DFT results

HSE06 hybrid DFT gives AlB2-type zirconium diboride (P6/mmm) a volume per atom of 10 Å3/atom. In experiments on it, the volume is 10.18 Å³/atom (diffraction). MACE-MPA-0 (machine-learned potential) predicts that AlPb2NbO6 (Amm2) has a volume per atom of 13 Å3/atom.